DFT results

Compound & Space group & System & Method & Remark & Volume [Å³/atom] & lab value \\
\hline
TiRhAl2 & I4/mmm & at 4.5 GPa & r²SCAN-L & - & 14.3 & - \\
Sr3V2O8 & R-3m & -2.4% biaxial strain in the (0001) plane & r²SCAN & - & 13.6 & unstrained Sr3V2O8 (R-3m): volume = 14.10 Å³/atom (diffraction) \\
Na$_4$LiI$_5$ & No. 71 & - & r²SCAN & - & 32.5 & - \\
Ca$_2$Zn$_2$In & No. 71 & - & PET-MAD-S 1.6 (machine-learned potential) & - & 24.2 & - \\
La$_2$Ni$_3$Ge & No. 187 & +1% (0001) biaxial strain & HSE & - & 20.3 & - \\
YPd$_2$In & No. 194 & P = 9 GPa & CHGNet 0.3.0 (machine-learned potential) & - & 19.0 & - \\
Hg3MgSSe3 & Pm & - & LDA & - & 26.6 & - \\
CsAcSeTe & No. 160 & -2.4% uniaxial deformation along [0001] & r²SCAN+D3(BJ)-ATM & - & 41.6 & - \\
wurtzite magnesium selenide & - & +2.4% (10$\bar{1}$0) biaxial strain & WC & - & 26.8 & - \\
Sr$_2$CoAuN & No. 123 & - & PET-OMat-S (machine-learned potential) & - & 21.1 & - \\
Li$_2$CdZnSb$_2$ & No. 160 & - & GGA-PBEsol & - & 22.5 & - \\
Hf2N & I41/amd & - & optPBE-vdW & - & 15.7 & - \\
Ta$_3$Tl & No. 123 & P = 3 GPa & r²SCAN+rVV10+SOC & - & 18.3 & - \\
Ta$_2$Ru & No. 69 & - & HSE & - & 16.4 & - \\
GdCuO$_2$ & No. 194 & -3% (0001) biaxial strain & GGA-PBEsol & - & 15.1 & - \\
FrLiZnTeSe & No. 20 & - & r²SCAN+SOC & - & 29.8 & - \\
Cu3Au-type Pt$_3$In & - & -0.8% (111) biaxial strain & GGA-PBEsol & - & 15.8 & unstrained Pt3In (Pm-3m): volume = 15.86 Å³/atom (diffraction) \\
MgGa2Se4 & P-42m & - & GGA-PBEsol & - & 24.8 & - \\
MgSeO$_4$ (magnesium selenate) & No. 63 & - & r²SCAN & - & 12.0 & - \\
MgY$_3$N & No. 221 & - & MACE-MPA-0 (machine-learned potential) & - & 23.2 & - \\
AuZn$_4$ & No. 139 & - & HSE & doubtful: this method may have relaxed the cell to another structure than the given one & 15.6 & - \\
V2TaSn & Cmcm & - & HSE & - & 16.1 & - \\
ZrNi5 & Cmmm & - & HSE & - & 12.0 & - \\
Ta$_3$HfW$_2$ & No. 123 & - & optB88-vdW & - & 18.0 & - \\